Simulation summary

Compound  Symmetry  Case  Method  Remark  Computed band-gap energy [eV]  measured
Al1 Ge2 La2 Pt1  Pc  -  LAK  -  0.00  -
Co1 La1 O6 Po1  P312  (0001)-plane biaxial strain: +3%  HSE06  -  2.52  -
Hf1 O4 Sn1  C2/c  -  HSE06  -  4.92  -
Mg3 Se1 Te2  I-4m2  -  HSE06@PBE  -  2.97  -
TiRu4Al3  I4/mmm  -  HSE06  -  0.00  -
RhPtZnCd  Pmmm  on the lattice of RhPtZnIn  BLYP  -  0.00  -
Mg3HgS4  P-43m  +3% biaxial strain in the (110) plane  DD-r²SCANH+SOC  -  3.35  -
F4 Hg1 Sr1  P4/mmm  1/1 superlattice  HSE06  -  4.24  -
Co1 Mn1 Ni2 Te8  C2/m  -  HSE06  not the ground state  0.00  -
ZrNiSi4  R-3m  -  SCAN+rVV10  -  0.00  -
chalcopyrite cadmium silicon phosphide  -  [100] axis strained by +1.5%, remaining dimensions unchanged  HSE06  -  2.01  unstrained CdSiP2 (chalcopyrite, I-42d): band gap = 2.21 eV
Ga1 La1 N1 Pt1  P4/nmm  -  HSE06  -  0.00  -
C4 Hf1 Si3  R3m  -  PBEsol  -  1.24  -
Hf3VN  Pm-3m  -  HSE06  -  0.00  -
Br4 Cu2 K1 Tl1  I222  -  HSE06  -  3.79  -
SnSi4C5  I-4m2  -  GFN1-xTB (tight binding)  -  1.83  -
Cd2MnI5Cl  Cm  +1.5% uniaxial strain along [100]  DSH  -  3.97  -
Bi2 Cs1 Rb1 S4  C2  sheared by +1.2% between the [100] and [010] axes  RS-DDH  -  3.18  -
fergusonite lanthanum niobate  C2/c  +1.6% axial strain in the [001] direction  PBEsol  -  3.68  LaNbO4 (C2/c): optical gap = 4.35 eV (from a fit that allows for excitons, at an unstated temperature, by diffuse reflectance, on a powder)
Ca4 N1 Sb1 Te1  Cmcm  -  DD-r²SCANH  -  1.73  -
Ag1 Na1 S1  Cmme  -  DD-RSH-CAM  -  3.88  -
Ba2ZnAl  P4/mmm  -  HSE06  -  0.00  -
PbN3Cl  P21/m  +2.4% uniaxial strain along [001], other dimensions held  SG4  -  2.87  -
Pd3Cd  R-3m  -  r2SCAN  -  0.00  -